{"formula": "ZrSnS₃", "sg": "Pnma", "case": "without spin polarization", "xc": "r2SCAN+rVV10", "heat of formation [eV/atom]": -1.27}
{"formula": "MgScGaHfO₆", "sg": "R3", "case": "without spin polarization", "xc": "DFT (r2SCAN)", "mean atomic volume [Å³/atom]": 11.0}
{"formula": "ZnGaSnSb3", "sg": "Cm", "xc": "r2SCAN+rVV10", "heat of formation [eV/atom]": -0.12}
{"formula": "Cr₂GeC MAX phase(20-21)", "xc": "DFT (r2SCAN)", "surface energy γ [J/m²]": 1.68}
{"formula": "Fe2Ir4ZnAl", "sg": "P4/mmm", "xc": "DFT (r2SCAN)", "bulk modulus B_0 [GPa]": 253}
{"formula": "Pd13Se2", "sg": "P-1", "xc": "DFT (r2SCAN)", "heat of formation [eV/atom]": -0.08}
{"formula": "BaSO₄", "sg": "P6₂22", "case": "compare: structure", "xc": "RPBE", "volume V from the Hammer–Hansen–Nørskov functional (RPBE) [Å³/atom]": 20.86, "formation energy computed using the RPBE functional [eV/atom]": -2.065, "experimental value": "BaSO4 (Pnma): volume 14.44 Å³/atom (diffraction), formation enthalpy -1465 kJ/mol (298.15 K)"}
{"formula": "Nb₂Fe", "sg": "P4₂/mnm", "xc": "DFT-PBEsol", "calculated band gap [eV]": 0.00}
{"formula": "AgGaS₂", "sg": "R-3m", "xc": "DFT (r2SCAN)", "ρ [g/cm3]": 5.66, "E_hull (compound itself excluded from the hull) [meV atom⁻¹]": 172, "cohesive energy (E_coh) [eV/atom]": 3.37, "experimental value": "AgGaS2 (chalcopyrite, I-42d): density 4.72 g/cm³ (X-ray)"}
{"formula": "Mn₂TiTcO₆", "sg": "Pc", "xc": "r2SCAN+U", "largest local moment [μ_B]": 4.11, "volume magnetization μ_0M [T]": 0.00, "energy advantage of parallel spin alignment over the best alternative arrangement [meV per magnetic atom]": -92}
{"formula": "MnGa", "sg": "Pmma", "xc": "DFT (r2SCAN)", "ρ [g/cm3]": 7.31, "E_hull (compound itself excluded from the hull) [meV atom⁻¹]": 23, "cohesive energy (E_coh) [eV/atom]": 3.25, "DOS at the Fermi level [per eV per atom]": 0.40}
{"formula": "ZrWSe4", "sg": "P2/m", "xc": "r2SCAN+rVV10", "mean atomic volume [Å³/atom]": 23.8}
{"formula": "Ag₃As₂", "sg": "P-3m1", "xc": "r2SCAN+rVV10", "mean atomic volume [Å³/atom]": 19.6}
{"formula": "RuNb₂O₇", "sg": "P6₃/mmc", "xc": "r2SCAN+rVV10", "calculated smallest direct gap [eV]": 0.82}
{"formula": "HfMn3Rh4", "sg": "Im-3m", "xc": "DFT (r2SCAN)", "largest local moment [μ_B]": 3.94, "volume magnetization μ_0M [T]": 1.34, "spin polarization ratio at the Fermi energy (absolute value) [%]": 58, "energy advantage of parallel spin alignment over the best alternative arrangement [meV per magnetic atom]": 62}
{"formula": "V₃AsSe₃", "sg": "Cm", "xc": "r2SCAN+rVV10", "mean atomic volume [Å³/atom]": 18.4}
{"formula": "RbPO₃", "sg": "Cmcm", "xc": "DFT (r2SCAN)", "mean atomic volume [Å³/atom]": 18.7, "experimental value": "RbPO3 (P21/c): volume 16.50 Å³/atom (diffraction)"}
{"formula": "Ir₂FeAl", "sg": "P4/mmm", "xc": "DFT (r2SCAN)", "largest local moment [μ_B]": 3.42, "volume magnetization μ_0M [T]": 0.96, "spin polarization ratio at the Fermi energy (absolute value) [%]": 49, "energy advantage of parallel spin alignment over the best alternative arrangement [meV per magnetic atom]": 23}
{"formula": "Mn₇Ti₄O₁₈", "sg": "P3", "xc": "r2SCAN+U", "stabilisation energy of the lowest-energy order found (collinear or non-collinear) with respect to the candidate's own magnetic order [meV per magnetic atom]": 5.9, "noncollinear stabilization energy with the crystal structure held fixed [meV per magnetic atom]": 7.8, "energy lowering from the most stable collinear to a non-collinear spin structure [meV per magnetic atom]": 5.9, "noncoplanar energy gain ΔE vs. the lowest collinear or coplanar spin arrangement [meV per magnetic atom]": 0.0, "energy of the FM state above the lowest magnetic order (collinear or noncollinear) [meV per magnetic atom]": 73}
{"formula": "Ta4Cr5B8", "sg": "I4/m", "xc": "DFT (r2SCAN)", "remark": "the magnetic order is undecided", "magnetic moment per atom [Bohr magnetons per atom]": 0.00}
{"formula": "InMoO", "sg": "P-3", "xc": "DFT (r2SCAN)", "heat of formation [eV/atom]": -1.00}
{"formula": "PdPtZn2", "sg": "I4/mmm", "xc": "DFT (r2SCAN)", "heat of formation [eV/atom]": -0.63}
{"formula": "Ti₃Ag₂Ge₃", "sg": "Cmcm", "xc": "DFT (r2SCAN)", "heat of formation [eV/atom]": -0.24}
{"formula": "BaAl(BO₃)F₂", "sg": "P6₃/m", "xc": "derived from diffusion Monte Carlo on cohesion (with LDA's fixed nodes) and from the RPA on formation and cohesion (on r2SCAN's orbitals)", "RPA underestimation of the cohesive energy [eV/atom]": 0.25}